formula & symmetry & theory & result & experimental value \\
\hline
cubic PbCsBr$_{3}$ & Pm$\bar{3}$m & r2SCAN+rVV10 & EFG V$_{zz}$ (Cs) 0.00 ×10²¹ V/m²; EFG V$_{zz}$ (Pb) 0.00 ×10²¹ V/m²; EFG V$_{zz}$ (Br) 18.6 ×10²¹ V/m²; η$_{Q}$(Br) 0.00; modulus of the bromine nuclear quadrupole coupling e²Qq/h 139 MHz; highest-frequency Br NQR line 69.5 MHz & PbCsBr3 (Pnma): NQR frequency 68.06 MHz (for Br, for ⁷⁹Br, the higher of two lines, at room temperature, by nuclear quadrupole resonance, on a powder) \\
KNH$_{2}$SO$_{3}$ & Pbcm & r²SCAN & effective hole mass parallel to b 3.1 m0; hole effective mass along a 5.2 m0; hole effective mass along c 18 m0 & - \\
W$_{14}$VNb & Cmmm & r²SCAN & interband part of Im ε(ω) at a photon energy of 3 eV 20; interband part of Im ε(ω) at a photon energy of 5 eV 22 & - \\
Y2FeAlC & P4/mmm & r²SCAN & interband part of Im ε(ω) at a photon energy of 3 eV 13; interband part of Im ε(ω) at a photon energy of 5 eV 4.9 & - \\
Al$_{3}$Ni$_{2}$Co & P4/mmm & r²SCAN & μ$_{0M}$ 0.15 T; spin polarization ratio at the Fermi level 9 % & - \\
Fe$_{16}$U$_{6}$Si$_{7}$ & Fm$\bar{3}$m & r²SCAN & mean atoms-in-molecules (AIM) basin volume for U 21.0 Å3; mean atoms-in-molecules (AIM) basin volume for Fe 12.0 Å3; mean atoms-in-molecules (AIM) basin volume for Si 14.8 Å3 & - \\
Cs$_{4}$CmO$_{5}$ & I4 & r²SCAN & magnitude of the Cm spin magnetic moment with spin-orbit coupling 4.34 μ_B; modulus of the O atomic spin moment with SO coupling 0.23 μ_B; total spin moment (SOC included) 3.83 μB per formula unit & - \\
SrBaTe$_{4}$ & P4/nbm & HSE & calculated bandgap 1.00 eV & - \\
ScTbO$_{3}$ & Pnma & r²SCAN & elastic stiffness constant C$_{44}$ 85.3 GPa; elastic stiffness constant C$_{55}$ 87.7 GPa; elastic stiffness constant C$_{66}$ 109 GPa & - \\
Ga$_{4}$PdRh$_{2}$La & R$\bar{3}$m & r²SCAN & 5d-projected electron count per La site in the occupied bands 2.1; E$_{F}$-referenced center of mass of the occupied La 5d partial DOS -2.04 eV; 4f-projected electron count per La site in the occupied bands 0.1; E$_{F}$-referenced center of mass of the occupied La 4f partial DOS -1.36 eV; 4d-projected electron count per Rh site in the occupied bands 8.4; E$_{F}$-referenced center of mass of the occupied Rh 4d partial DOS -2.66 eV & - \\
Ga$_{2}$Sc$_{6}$O & Fm$\bar{3}$m & r²SCAN & logarithmic volume derivative of the magnetic moment 0.72; modulus of hydrostatic compression 86.1 GPa & - \\
Ni$_{2}$Tl$_{2}$TeO$_{6}$ & C2/m & r2SCAN+U & EFG V$_{zz}$ (Te) 4.78 ×10²¹ V/m²; η$_{Q}$(Te) 0.38 & - \\